DFT results

We ran r²SCAN+U on chromium(II,III) fluoride (space group C2/m) and found that its largest atomic moment is 2.93 μB, its magnetisation is 0.00 T and its lead of parallel spins over the best other order is -57 meV per magnetic atom. Experiment gives Cr2F5 (C2/c) an ordered moment of 2.66 μB (for Cr, 2 K, neutron powder diffraction).
When ZrTa2B4 (space group Immm) is calculated with DFT-PBE, the net moment is 0.0 μB/atom.